DFT results

With DFT-PBE, we obtain for RuCoNiPdSi8 [R3m] a unit cell dimension a of 3.894 angstrom, a c of 39.38 angstrom, a ρ$_{calc}$ of 5.297 g/cm³ and a mean nearest-neighbor separation of 2.371 angstrom.

With DFT-PBEsol, we obtain for monoclinic ZrRuGe$_2$Si$_2$ [C2] (uniaxial strain ∥ [010]: -1%) a unit cell dimension a of 4.830 angstrom, a lattice parameter b of 8.285 angstrom, a c of 5.100 angstrom, a ρ$_{calc}$ of 7.254 g/cm³, a mean nearest-neighbor separation of 2.638 angstrom and a shortest center-to-vertex distance in the Zr coordination polyhedron of 2.643 angstrom.

With PBE+D3(BJ), we obtain for PdTaNbS6 [Cm] (+0.75% uniaxial strain along [010]) a unit cell dimension a of 11.54 angstrom, a lattice parameter b of 3.264 angstrom, a c of 9.809 angstrom, a ρ$_{calc}$ of 5.670 g/cm³, a mean nearest-neighbor separation of 2.400 angstrom and a shortest center-to-vertex distance in the Ta coordination polyhedron of 2.476 angstrom.

Calculations on cubic Fe$_{12}$Ni$_8$B$_6$Sn$_3$ [Fm-3m] with DFT-PBE yield a unit cell dimension a of 10.74 angstrom.

Calculations on tetragonal LaTiO$_2$S [P4/mmm] (P = 12 GPa) with DFT-PBE yield a unit cell dimension a of 3.920 angstrom, a c of 4.618 angstrom, a ρ$_{calc}$ of 5.870 g/cm³, a mean nearest-neighbor separation of 2.192 angstrom, a shortest center-to-vertex distance in the Ti coordination polyhedron of 1.960 angstrom and a distance from titanium to the furthest atom in its first coordination sphere of 1.960 angstrom.

Calculations on trigonal Ge$_7$C [P3m1] with DFT-r2SCAN yield a unit cell dimension a of 3.826 angstrom, a c of 12.69 angstrom, a ρ$_{calc}$ of 5.372 g/cm³ and a mean nearest-neighbor separation of 2.282 angstrom.

With DFT-PBE, we obtain for trigonal Ta$_2$Si$_3$C$_5$ [P3m1] (uniaxial strain ∥ [0001]: +1.5%) a unit cell dimension a of 3.187 angstrom, a c of 13.77 angstrom, a ρ$_{calc}$ of 6.942 g/cm³, a mean nearest-neighbor separation of 1.968 angstrom, a shortest center-to-vertex distance in the Ta coordination polyhedron of 2.044 angstrom and a distance from tantalum to the furthest atom in its first coordination sphere of 2.191 angstrom.

Calculations on orthorhombic ZnGeH$_6$ [Imma] with DFT-PBE yield a unit cell dimension a of 6.458 angstrom, a lattice parameter b of 6.736 angstrom, a c of 9.423 angstrom, a ρ$_{calc}$ of 2.334 g/cm³ and a mean nearest-neighbor separation of 1.690 angstrom.

With DFT-PBEsol, we obtain for monoclinic Ti$_2$NbVN$_4$ [C2/m] (+1.2% equibiaxial strain in (001)) a unit cell dimension a of 10.04 angstrom, a lattice parameter b of 3.023 angstrom, a c of 5.122 angstrom, a ρ$_{calc}$ of 6.409 g/cm³, a mean nearest-neighbor separation of 2.066 angstrom and a shortest center-to-vertex distance in the Ti coordination polyhedron of 2.030 angstrom.

Calculations on Ge3Si5 [Cm] (at 8 GPa) with DFT (LDA) yield a unit cell dimension a of 14.05 angstrom, a lattice parameter b of 3.762 angstrom, a c of 6.511 angstrom, a ρ$_{calc}$ of 3.901 g/cm³ and a mean nearest-neighbor separation of 2.301 angstrom.

Calculations on orthorhombic NbVN$_2$ [Pmm2] with DFT-PBE yield a unit cell dimension a of 2.776 angstrom, a lattice parameter b of 2.868 angstrom, a c of 4.940 angstrom, a ρ$_{calc}$ of 7.258 g/cm³, a mean nearest-neighbor separation of 2.136 angstrom and a shortest center-to-vertex distance in the N coordination polyhedron of 2.111 angstrom.

Calculations on orthorhombic NiSi [Pnma] (P = 2 GPa) with DFT-PBEsol yield a unit cell dimension a of 5.114 angstrom, a lattice parameter b of 3.319 angstrom, a c of 5.510 angstrom, a ρ$_{calc}$ of 6.162 g/cm³, a mean nearest-neighbor separation of 2.260 angstrom and a shortest center-to-vertex distance in the Ni coordination polyhedron of 2.260 angstrom. In experiments on NiSi (B31 (MnP type), Pnma) at ambient pressure, the density is 5.86 g/cm³. In experiments on NiSi (Pnma), a = 5.15, b = 3.35, c = 5.6 Å (powder, X-ray diffraction, on the paper's own axes).